DFT results

formula, symmetry, theory, remark, result, experimental value
WC-type MoN, -, DFT (PBEsol), -, mean atomic volume 9.9 A^3/atom, MoN (P63mc): volume = 10.01 Å³/atom (diffraction)
ordered Ta1.5Nb1.5C2, "Amm2, No. 38", DFT (r2SCAN), -, theoretical E_gap 0.00 eV, -
Rb2KTlI4, "P2/m, No. 10", DFT (PBEsol), -, VRH shear modulus G 5.81 GPa; E_VRH 15.17 GPa; ν_VRH 0.305; aggregate compressional wave velocity VP 2.208 km/s; vt (polycrystal) 1.171 km/s, -
Mg2Hg2SeTe3, P3m1, rev-vdW-DF2, -, theoretical E_gap 0.00 eV, -
BeMgCd2Te4, "P-42m, No. 111", DFT (r2SCAN), -, mean atomic volume 31.3 A^3/atom, -
ordered Hf0.5Ti0.5B2, "P6/mmm, No. 191", TM, -, mean atomic volume 9.1 A^3/atom, -
YBaCuFeO5, "P4mm, No. 99", hybrid DFT (HSE06), not the ground state, magnetic moment per atom 0.67 μB/atom, -
VRuNiAu, "Pmmm, No. 47", DFT (r2SCAN), doubtful, magnetic moment per atom 0.05 μB/atom, -
Ni2AgCuIn2, "P3m1, No. 156", HSEsol, -, theoretical E_gap 0.00 eV, -
Mg3WAs3, Cmcm, DFT (PBEsol), -, electronic density of states near the Fermi level (within about 0.4 eV) 0.408 states/eV per atom, -
SrPb2S3, P-3m1, DFT (PBEsol), -, hole effective mass mh* harmonically averaged over directions 0.270 mₑ; VRH shear modulus G 32.06 GPa; E_VRH 81.23 GPa; stiffness matrix element C11 97.77 GPa; stiffness matrix element C12 30.83 GPa, -
MgGeAs2, "Pna21, No. 33", hybrid DFT (HSE06), -, lowest zone-centre optic mode frequency (negative when imaginary) 57.92 cm-1, -